* VPd3 [Pm-3m]: r2SCAN meta-GGA atomic volume 15 Å3/atom [experiment: VPd3 (I4/mmm): volume 14.34 Å³/atom (diffraction)]
* Sc4BiSe3 [Pmmm], neutral Bi-on-Se antisite (site 1 of 2), 32-atom cell: r2SCAN meta-GGA mean radial shift ⟨Δr⟩ of the defect's first neighbours (negative if inward) 0.131 Å, maximum displacement of a host atom from its unrelaxed position 0.138 Å
* AlFeMn₂ [#99], Ni_{Mn} (next to 4 Al and 8 Mn), 1/16 substitution: DFT (PBEsol) (remark: doubtful) energy of substitution -0.4 eV
* Ir₂RuSi₂ [#164], Au_{Ir}, 1/12 substitution: DFT-LDA (remark: doubtful: it includes the strain energy of another functional's geometry) energy of substitution 0.7 eV
* InPt₄Sc₃ [#166]: PET-OMat-S (machine-learned potential) compression modulus 131 GPa
* (0 0 1)-oriented Ga₅MnSc₆ surface [#71], thickness t = 13.9 Å: HISS work function φ 4.0 eV
* Ti₂Zr₄HfN₇ [#160]: r2SCAN meta-GGA N(E) within ~0.4 eV of E_F 0.349 states/eV per atom
* SnPdAg₂ [#187], Cd_{Pd}, 1/9 substitution: HSE06 hybrid DFT (remark: doubtful) N(E) within ~0.4 eV of E_F 0.353 states/eV per atom
* (112̄0)-oriented Al₅Ni surface [#164], thickness t = 5.6 Å: MEAM (force field) specific surface energy 1.1 J m⁻²
* BiCuAuIn [#156]: vdW-DF3-opt1 N(E) within ~0.4 eV of E_F 0.383 states/eV per atom
* TaHf₃Se₈ [#164], Taᵢ⁰, periodic cell with 36 atoms: r2SCAN+D3(BJ) maximum displacement of a host atom from its unrelaxed position 0.156 Å
* Nb2Zn3Ga [R-3m], Sc substituting for Nb, 1 in 8: HSE06 hybrid DFT energy of substitution 0.1 eV
* (1 0 1)-oriented ZrMgN₂ surface [#141], thickness t = 12.0 Å: TM calculated band gap 1.3 eV
* La₄Te₇ [#35], V_{La}⁰, periodic cell with 33 atoms: r2SCAN meta-GGA mean radial shift ⟨Δr⟩ of the defect's first neighbours (negative if inward) -0.004 Å, maximum displacement of a host atom from its unrelaxed position 0.250 Å
* HgZn2S3 [P3m1], (11-20) surface, 3.9 Å film: DFT (PBEsol) specific surface energy 0.3 J m⁻²
* Mn₃MoTi₂, film with its surfaces parallel to the (110) planes, slab thickness of about 8 Å: DFT (PBEsol) N(E) within ~0.2 eV of E_F 0.999 states/eV per atom, spin polarization around the Fermi energy -22.66 %, largest on-site spin moment 1.862 μ_B
* orthorhombic ZnCu₂SiS₄, Re_{Si}, 1/4 substitution: r2SCAN meta-GGA energy of substitution 2.6 eV
* Hf5Te4 [I4/m]: HSE06 hybrid DFT N(E) within ~0.4 eV of E_F 0.443 states/eV per atom
* Rh₂TaHf₃ [#123]: PET-MAD-S 1.6 (machine-learned potential) atomic volume 18 Å3/atom
* ReSrO₃ [#12]: MACE-MPA-0 (machine-learned potential) shear modulus (VRH average) 38.24 GPa, modulus of elasticity (Hill average) 98.35 GPa, Poisson's ratio (Voigt–Reuss–Hill average) 0.286, longitudinal acoustic velocity (polycrystalline average) 4.368 km s⁻¹, polycrystalline shear wave velocity 2.392 km s⁻¹, Debye characteristic temperature from elastic data 315.2 K
* Ga₈P₂As₃Sb₃ [#6], Ga_{P}⁰ (site 1 of 2), 32 atoms per supercell, pure elements as reference: DFT (PBEsol) (remark: doubtful) formation energy E_f 1.3 eV
* Ga₂Au₄Mg₂Sr₃ [#164], V_{Au}⁰ (4-fold site), periodic cell with 33 atoms: r2SCAN meta-GGA mean radial shift ⟨Δr⟩ of the defect's first neighbours (negative if inward) 0.041 Å, maximum displacement of a host atom from its unrelaxed position 0.073 Å
* SrPt2ZnGe, (100) film, about 9 Å thick (on the ordered crystal's own axes), with Ni for the outermost Pt: HSE12s work function φ 3.4 eV
* (0 0 1)-oriented PaCs₂F₇ surface [#15], thickness t = 13.9 Å: r2SCAN meta-GGA average nearest-neighbor distance ⟨d_NN⟩ 2.342 Å, film thickness measured between the outermost atomic centers 13.70 Å, shortest nearest-neighbor distance 2.120 Å
* (1 1 0)-oriented CuRu₂NbTa₂ surface [#99], thickness t = 6.4 Å: r2SCAN+SOC work function φ 4.4 eV
* AlGa₅InAs₇ [#8], Se_{As} (site 7 of 7), 1/21 substitution: HSE06 hybrid DFT (remark: doubtful: it includes the strain energy of another functional's geometry) energy of substitution 0.8 eV
* (1 0 0)-oriented CoLuO₃ perovskite surface [#62], thickness t = 5.4 Å: r2SCAN meta-GGA average nearest-neighbor distance ⟨d_NN⟩ 1.909 Å, film thickness measured between the outermost atomic centers 4.612 Å, shortest nearest-neighbor distance 1.838 Å
* cotunnite HfO₂, Cu_{Hf}, 25% Cu doping: SCAN net spin magnetic moment per cell 1.004 μ_B, largest on-site spin moment 0.564 μ_B
* ilmenite-type NbLiO₃ [#148], Pb_{Nb}, 1/8 substitution: DFT (PBEsol) net spin magnetic moment per cell 1 μ_B, largest on-site spin moment 0.138 μ_B
* Pd13Sn2 [P-1]: DFT (PBEsol) N(E) within ~0.4 eV of E_F 1.020 states/eV per atom
* MnSrF₆ [#166]: DFT (PBEsol) (remark: doubtful) hole conductivity effective mass (directional harmonic mean) 5.119 m0
* (101̄0)-oriented Sn₂Ga₃NiY₃ surface [#189], thickness t = 6.2 Å: SOGGA (remark: doubtful: it includes the strain energy of another functional's geometry) specific surface energy 1.1 J m⁻²